- L12 Cu3Al in Pm-3m, pressure: 3 GPa: r2SCAN lattice constant a 3.620 Å, density 7.619 g/cm³, mean distance to the nearest neighbour 2.560 Å, mean distance from the Al site to its 12 nearest neighbours 2.560 Å
- AuCd-type PtMo: r2SCAN lattice constant a 4.476 Å, lattice constant b 2.729 Å, lattice constant c 4.954 Å, density 15.97 g/cm³, mean distance to the nearest neighbour 2.729 Å, shortest distance from Pt to its first shell of neighbours 2.729 Å; vs expt.: a = 4.475, b = 2.729, c = 4.914 Å (on the paper's own axes); PtMo (phase not stated): density = 15.7 g/cm³ (approximate)
- triclinic ordered AgZnAl0.5Ga0.5Te3 in P1, pressure: 3 GPa: HSE06 lattice constant a 7.480 Å, lattice constant b 7.488 Å, lattice constant c 7.537 Å, density 5.851 g/cm³, mean distance to the nearest neighbour 2.604 Å, shortest distance from Al to its first shell of neighbours 2.541 Å
- α-bismuth, (11-20) biaxial strain, ε = +0.8%: r2SCAN lattice constant a 4.556 Å, lattice constant c 12.46 Å, density 9.357 g/cm³, mean distance to the nearest neighbour 3.073 Å, shortest distance from Bi to its first shell of neighbours 3.073 Å, longest distance from Bi to its first shell of neighbours 3.680 Å; vs expt.: unstrained Bi (hexagonal axes, R-3m): a = 4.55 Å; unstrained Bi (rhombohedral, R-3m): density = 9.78 g/cm³ (293 K)